r2SCAN predicts that Nb$_5$CN$_4$ (R$\bar{3}$m) has an average volume per atom of 10.9 A^3/atom.
PBEsol+D3(BJ) predicts that zincblende InP has an average volume per atom of 24.7 A^3/atom. When it is measured, the volume is 25.03 Å³/atom (diffraction).
PBEsol gives Al$_8$Co$_4$Hf (I4/mmm) an average volume per atom of 13.5 A^3/atom.
RPBE predicts that B1 PbSe (biaxial ε$_∥$ = +2%, (111) plane) has an average volume per atom of 31.7 A^3/atom. As measured, unstrained PbSe (Fm-3m) has a volume of 28.71 Å³/atom (diffraction).